thiogallate-type cadmium aluminum sulfide was studied in PET-OMat-S (machine-learned potential), where its volume equals 23 Å³ per atom. Experimentally, it has a volume of 22.82 Å³/atom (diffraction). Within PET-MAD-S 1.6 (machine-learned potential), Y6Zn2AlIn3 (I4mm) is found to have a volume of 25 Å³ per atom.